Computed values

| crystal | symmetry | system | theory | remark | computed E$_g$ (direct) [eV] | measured |
|---|---|---|---|---|---|---|
| GaN$_6$Sc$_5$ | P2/m | - | GW (G0W0 from PBE) | - | 1.188 | - |
| CdI$_2$ | R$\bar{3}$m | - | PBE0 | - | 3.957 | CdI2 (P63mc): smallest direct gap = 3.8 eV (at an unstated temperature, by optical reflectivity, on a single crystal) |
| monoclinic InSe | - | - | HSE03 | - | 1.598 | InSe (hexagonal layered): smallest direct gap = 1.4 eV |
| HfO$_8$Zr$_3$ | I4/mmm | - | DFT (PBE) | - | 3.364 | - |
| Ge$_5$Si$_6$Sn | P3m1 | - | DFT (PBEsol) | doubtful: the gap is so narrow that the bands may be crossed or inverted | 0.143 | - |
| AlN$_2$Sc | R$\bar{3}$m | (11$\bar{2}$0) plane strained biaxially by +2% | DFT (PBE) | - | 2.476 | - |
| Cs6CdZnBr10 | I-42m | - | HSE06@PBE | - | 4.431 | - |
| GeHf$_2$O$_8$Si | I$\bar{4}$m2 | - | r2SCAN meta-GGA | - | 5.605 | - |
| Hf$_2$N$_4$Si | Cc | - | HSE06@PBE | - | 3.649 | - |
| CuS$_2$Y | Pnma | - | optB88-vdW | - | 1.177 | - |
| O$_5$Ta$_2$ | I4/mmm | at 10 gigapascals | DFT (PBE) | - | 1.885 | O5Ta2 (Amm2) at ambient pressure: band gap = 4.0 eV (powder, diffuse reflectance) |
| 8H-SiC | P63mc | +1% biaxial strain in the (0001) plane | BLYP | - | 3.151 | unstrained SiC (cubic, F-43m): smallest direct gap = 6.0 eV (300 K) |